First-principles data

| Formula | Symmetry | System | Functional | Remark | Result | measured |
|---|---|---|---|---|---|---|
| cubic barium stannate | - | temperature: 300, grain: 20 | Boltzmann equation in the hybrid HSE06 | - | direction-averaged lattice thermal conductivity κ$_{lat}$ at 300 K from the HSE06 phonon BTE 8.19 W/mK; LTC in the most thermally resistive direction at 300 K from the phonon Boltzmann equation at the HSE06 level 8.19 W/mK; lattice thermal conductivity anisotropy ratio κ$_{max}$/κ$_{min}$ at 300 K (BTE, HSE06) 1.00; HSE06-BTE average phonon linewidth normalized by frequency at 300 K 2.39 %; κ$_{C}$/(κ$_{P}$ + κ$_{C}$) at 300 K (phonon BTE, HSE06) 3.64 %; isotropically averaged κ$_{ph}$ for 20 nm grains at 300 K at the HSE06 level 4.4 W/mK | thermal conductivity 13.2 W/(m K) (single crystal, 300 K, 3-omega) |
| HfSn$_{2}$O$_{6}$ | #136 | temperature: 300 | Boltzmann equation in the hybrid HSE06 | - | direction-averaged lattice thermal conductivity κ$_{lat}$ at 300 K from the HSE06 phonon BTE 25.41 W/mK; smallest eigenvalue of the HSE06 κ$_{l}$ tensor at 300 K 23.8 W/mK; lattice thermal conductivity anisotropy ratio κ$_{max}$/κ$_{min}$ at 300 K (BTE, HSE06) 1.20; HSE06-BTE average phonon linewidth normalized by frequency at 300 K 0.95 %; κ$_{C}$/(κ$_{P}$ + κ$_{C}$) at 300 K (phonon BTE, HSE06) 1.45 % | - |
| ScAsO$_{3}$ | #148 | temperature: 300 | Boltzmann equation in the hybrid HSE06+D3 | - | direction-averaged lattice thermal conductivity κ$_{lat}$ at 300 K from the HSE06 phonon BTE 15.70 W/mK; HSE06-BTE average phonon linewidth normalized by frequency at 300 K 1.60 %; κ$_{C}$/(κ$_{P}$ + κ$_{C}$) at 300 K (phonon BTE, HSE06) 1.60 % | - |
| scheelite-type SrMoO4 | I41/a | temperature: 300 | Boltzmann equation in the hybrid HSE06 | - | direction-averaged lattice thermal conductivity κ$_{lat}$ at 300 K from the HSE06 phonon BTE 3.04 W/mK; LTC in the most thermally resistive direction at 300 K from the phonon Boltzmann equation at the HSE06 level 2.75 W/mK; lattice thermal conductivity anisotropy ratio κ$_{max}$/κ$_{min}$ at 300 K (BTE, HSE06) 1.16; HSE06-BTE average phonon linewidth normalized by frequency at 300 K 2.26 %; κ$_{C}$/(κ$_{P}$ + κ$_{C}$) at 300 K (phonon BTE, HSE06) 9.43 % | thermal conductivity 0.04 W/(cm K) (scheelite, single crystal, along a) |
| WBO3 | R-3c | temperature: 300 | Boltzmann equation in the hybrid HSE06 | without scattering by spins | direction-averaged lattice thermal conductivity κ$_{lat}$ at 300 K from the HSE06 phonon BTE 28.59 W/mK; LTC in the most thermally resistive direction at 300 K from the phonon Boltzmann equation at the HSE06 level 28.31 W/mK; lattice thermal conductivity anisotropy ratio κ$_{max}$/κ$_{min}$ at 300 K (BTE, HSE06) 1.02 | - |
| magnesium oxide | #225 | temperature: 300 | Boltzmann equation in the hybrid HSE06 | - | direction-averaged lattice thermal conductivity κ$_{lat}$ at 300 K from the HSE06 phonon BTE 54.30 W/mK; smallest eigenvalue of the HSE06 κ$_{l}$ tensor at 300 K 54.3 W/mK; lattice thermal conductivity anisotropy ratio κ$_{max}$/κ$_{min}$ at 300 K (BTE, HSE06) 1.00; HSE06-BTE average phonon linewidth normalized by frequency at 300 K 0.80 %; κ$_{C}$/(κ$_{P}$ + κ$_{C}$) at 300 K (phonon BTE, HSE06) 0.43 % | thermal conductivity 37.7 W/(m K) (298 K) |
| magnesium dimolybdate | #14 | temperature: 300 | Boltzmann equation in the hybrid HSE06 | - | direction-averaged lattice thermal conductivity κ$_{lat}$ at 300 K from the HSE06 phonon BTE 1.33 W/mK; LTC in the most thermally resistive direction at 300 K from the phonon Boltzmann equation at the HSE06 level 0.79 W/mK; lattice thermal conductivity anisotropy ratio κ$_{max}$/κ$_{min}$ at 300 K (BTE, HSE06) 2.17; HSE06-BTE average phonon linewidth normalized by frequency at 300 K 5.71 %; κ$_{C}$/(κ$_{P}$ + κ$_{C}$) at 300 K (phonon BTE, HSE06) 36.11 % | - |
| orthorhombic zinc germanium nitride | - | temperature: 300 | Boltzmann equation in the hybrid HSE06 | - | direction-averaged lattice thermal conductivity κ$_{lat}$ at 300 K from the HSE06 phonon BTE 64.00 W/mK; LTC in the most thermally resistive direction at 300 K from the phonon Boltzmann equation at the HSE06 level 60.47 W/mK; lattice thermal conductivity anisotropy ratio κ$_{max}$/κ$_{min}$ at 300 K (BTE, HSE06) 1.12; HSE06-BTE average phonon linewidth normalized by frequency at 300 K 0.71 %; κ$_{C}$/(κ$_{P}$ + κ$_{C}$) at 300 K (phonon BTE, HSE06) 0.34 % | - |
| Mo2O3(PO4)2 | Fmm2 | temperature: 300 | Boltzmann equation in the hybrid HSE06 | - | direction-averaged lattice thermal conductivity κ$_{lat}$ at 300 K from the HSE06 phonon BTE 2.47 W/mK; LTC in the most thermally resistive direction at 300 K from the phonon Boltzmann equation at the HSE06 level 1.67 W/mK; lattice thermal conductivity anisotropy ratio κ$_{max}$/κ$_{min}$ at 300 K (BTE, HSE06) 2.32; HSE06-BTE average phonon linewidth normalized by frequency at 300 K 3.99 %; κ$_{C}$/(κ$_{P}$ + κ$_{C}$) at 300 K (phonon BTE, HSE06) 20.32 % | - |
| SrCrO4 | P21/c | temperature: 300 | Boltzmann equation in the hybrid HSE06 | - | direction-averaged lattice thermal conductivity κ$_{lat}$ at 300 K from the HSE06 phonon BTE 1.14 W/mK; LTC in the most thermally resistive direction at 300 K from the phonon Boltzmann equation at the HSE06 level 0.98 W/mK; lattice thermal conductivity anisotropy ratio κ$_{max}$/κ$_{min}$ at 300 K (BTE, HSE06) 1.28; mean fractional phonon linewidth ⟨Γ/ω⟩ at T = 300 K from HSE06 4.7 %; κ$_{C}$/(κ$_{P}$ + κ$_{C}$) at 300 K (phonon BTE, HSE06) 34.93 % | - |
| Mg$_{12}$Se$_{2}$S$_{21}$ | #143 | temperature: 300 | Boltzmann equation in the hybrid HSE06 | - | direction-averaged lattice thermal conductivity κ$_{lat}$ at 300 K from the HSE06 phonon BTE 1.45 W/mK; LTC in the most thermally resistive direction at 300 K from the phonon Boltzmann equation at the HSE06 level 1.41 W/mK; lattice thermal conductivity anisotropy ratio κ$_{max}$/κ$_{min}$ at 300 K (BTE, HSE06) 1.09; HSE06-BTE average phonon linewidth normalized by frequency at 300 K 3.08 %; κ$_{C}$/(κ$_{P}$ + κ$_{C}$) at 300 K (phonon BTE, HSE06) 45.79 % | - |
| yttrium oxytelluride | #164 | temperature: 300 | Boltzmann equation in the hybrid HSE06 | - | direction-averaged lattice thermal conductivity κ$_{lat}$ at 300 K from the HSE06 phonon BTE 9.93 W/mK; LTC in the most thermally resistive direction at 300 K from the phonon Boltzmann equation at the HSE06 level 9.35 W/mK; lattice thermal conductivity anisotropy ratio κ$_{max}$/κ$_{min}$ at 300 K (BTE, HSE06) 1.09; HSE06-BTE average phonon linewidth normalized by frequency at 300 K 1.80 %; κ$_{C}$/(κ$_{P}$ + κ$_{C}$) at 300 K (phonon BTE, HSE06) 1.00 % | - |
| alpha-alumina | #167 | temperature: 300, grain: 20 | Boltzmann equation in the hybrid HSE06 | - | direction-averaged lattice thermal conductivity κ$_{lat}$ at 300 K from the HSE06 phonon BTE 36.32 W/mK; LTC in the most thermally resistive direction at 300 K from the phonon Boltzmann equation at the HSE06 level 35.16 W/mK; lattice thermal conductivity anisotropy ratio κ$_{max}$/κ$_{min}$ at 300 K (BTE, HSE06) 1.10; HSE06-BTE average phonon linewidth normalized by frequency at 300 K 0.73 %; κ$_{C}$/(κ$_{P}$ + κ$_{C}$) at 300 K (phonon BTE, HSE06) 1.69 %; isotropically averaged κ$_{ph}$ for 20 nm grains at 300 K at the HSE06 level 12.8 W/mK | thermal conductivity 36 W/(m K) (corundum (sapphire), 298 K) |
| Be$_{3}$PdTe$_{4}$ | #115 | temperature: 300 | Boltzmann equation in the hybrid HSE06 | - | direction-averaged lattice thermal conductivity κ$_{lat}$ at 300 K from the HSE06 phonon BTE 22.90 W/mK; LTC in the most thermally resistive direction at 300 K from the phonon Boltzmann equation at the HSE06 level 7.67 W/mK; lattice thermal conductivity anisotropy ratio κ$_{max}$/κ$_{min}$ at 300 K (BTE, HSE06) 3.98; HSE06-BTE average phonon linewidth normalized by frequency at 300 K 0.29 %; κ$_{C}$/(κ$_{P}$ + κ$_{C}$) at 300 K (phonon BTE, HSE06) 0.43 % | - |
| ScGaO3 | P63cm | temperature: 300 | Boltzmann equation in the hybrid HSE06 | - | direction-averaged lattice thermal conductivity κ$_{lat}$ at 300 K from the HSE06 phonon BTE 11.89 W/mK; LTC in the most thermally resistive direction at 300 K from the phonon Boltzmann equation at the HSE06 level 11.77 W/mK; lattice thermal conductivity anisotropy ratio κ$_{max}$/κ$_{min}$ at 300 K (BTE, HSE06) 1.03; HSE06-BTE average phonon linewidth normalized by frequency at 300 K 1.91 %; κ$_{C}$/(κ$_{P}$ + κ$_{C}$) at 300 K (phonon BTE, HSE06) 7.13 % | - |
| Zn$_{5}$Ga$_{12}$O$_{2}$N$_{14}$ | #44 | temperature: 300 | Boltzmann equation in the hybrid HSE06 | - | direction-averaged lattice thermal conductivity κ$_{lat}$ at 300 K from the HSE06 phonon BTE 38.47 W/mK; LTC in the most thermally resistive direction at 300 K from the phonon Boltzmann equation at the HSE06 level 9.82 W/mK; lattice thermal conductivity anisotropy ratio κ$_{max}$/κ$_{min}$ at 300 K (BTE, HSE06) 5.51; HSE06-BTE average phonon linewidth normalized by frequency at 300 K 0.40 %; κ$_{C}$/(κ$_{P}$ + κ$_{C}$) at 300 K (phonon BTE, HSE06) 0.76 % | - |
| MgFeGe(PO4)3 | R3c | temperature: 300 | Boltzmann equation in the hybrid HSE06 | without scattering by spins | direction-averaged lattice thermal conductivity κ$_{lat}$ at 300 K from the HSE06 phonon BTE 3.48 W/mK; smallest eigenvalue of the HSE06 κ$_{l}$ tensor at 300 K 3.30 W/mK; lattice thermal conductivity anisotropy ratio κ$_{max}$/κ$_{min}$ at 300 K (BTE, HSE06) 1.10 | - |
| Bi₄Ni₄Sc₅NaTe₂ | P3m1, #156 | temperature: 300 | Boltzmann equation in the hybrid HSE06 | k-mesh untested | direction-averaged lattice thermal conductivity κ$_{lat}$ at 300 K from the HSE06 phonon BTE 3.07 W/mK; smallest eigenvalue of the HSE06 κ$_{l}$ tensor at 300 K 0.77 W/mK; κ$_{lat}$ anisotropy (most conductive over least conductive direction) at T = 300 K in HSE06 5.5 | - |
| PdPt$_{4}$S$_{5}$ | #131 | temperature: 300 | Boltzmann equation in the hybrid HSE06 | - | direction-averaged lattice thermal conductivity κ$_{lat}$ at 300 K from the HSE06 phonon BTE 55.54 W/mK; LTC in the most thermally resistive direction at 300 K from the phonon Boltzmann equation at the HSE06 level 33.14 W/mK; lattice thermal conductivity anisotropy ratio κ$_{max}$/κ$_{min}$ at 300 K (BTE, HSE06) 2.01; HSE06-BTE average phonon linewidth normalized by frequency at 300 K 0.20 %; κ$_{C}$/(κ$_{P}$ + κ$_{C}$) at 300 K (phonon BTE, HSE06) 1.00 % | - |
| KTl2La3Se6 | P-3m1 | temperature: 300 | Boltzmann equation in the hybrid HSE06 | - | direction-averaged lattice thermal conductivity κ$_{lat}$ at 300 K from the HSE06 phonon BTE 1.06 W/mK; LTC in the most thermally resistive direction at 300 K from the phonon Boltzmann equation at the HSE06 level 0.51 W/mK; lattice thermal conductivity anisotropy ratio κ$_{max}$/κ$_{min}$ at 300 K (BTE, HSE06) 2.62; mean fractional phonon linewidth ⟨Γ/ω⟩ at T = 300 K from HSE06 3.4 %; κ$_{C}$/(κ$_{P}$ + κ$_{C}$) at 300 K (phonon BTE, HSE06) 12.13 % | - |
| Ni$_{10}$Ge$_{3}$O$_{16}$ | #166 | temperature: 300 | Boltzmann equation in the hybrid HSE06 | without scattering by spins | direction-averaged lattice thermal conductivity κ$_{lat}$ at 300 K from the HSE06 phonon BTE 16.67 W/mK; LTC in the most thermally resistive direction at 300 K from the phonon Boltzmann equation at the HSE06 level 16.44 W/mK; lattice thermal conductivity anisotropy ratio κ$_{max}$/κ$_{min}$ at 300 K (BTE, HSE06) 1.04 | - |
| Cs$_{4}$KSiBiAs$_{2}$ | #11 | temperature: 300 | Boltzmann equation in the hybrid HSE06 | - | direction-averaged lattice thermal conductivity κ$_{lat}$ at 300 K from the HSE06 phonon BTE 0.20 W/mK; LTC in the most thermally resistive direction at 300 K from the phonon Boltzmann equation at the HSE06 level 0.14 W/mK; lattice thermal conductivity anisotropy ratio κ$_{max}$/κ$_{min}$ at 300 K (BTE, HSE06) 1.86; HSE06-BTE average phonon linewidth normalized by frequency at 300 K 6.70 %; κ$_{C}$/(κ$_{P}$ + κ$_{C}$) at 300 K (phonon BTE, HSE06) 42.76 % | - |
| Mg$_{6}$TiO$_{8}$ | #225 | temperature: 300 | Boltzmann equation in the hybrid HSE06 | - | direction-averaged lattice thermal conductivity κ$_{lat}$ at 300 K from the HSE06 phonon BTE 11.47 W/mK; smallest eigenvalue of the HSE06 κ$_{l}$ tensor at 300 K 11.5 W/mK; lattice thermal conductivity anisotropy ratio κ$_{max}$/κ$_{min}$ at 300 K (BTE, HSE06) 1.00; HSE06-BTE average phonon linewidth normalized by frequency at 300 K 1.62 %; κ$_{C}$/(κ$_{P}$ + κ$_{C}$) at 300 K (phonon BTE, HSE06) 6.74 % | - |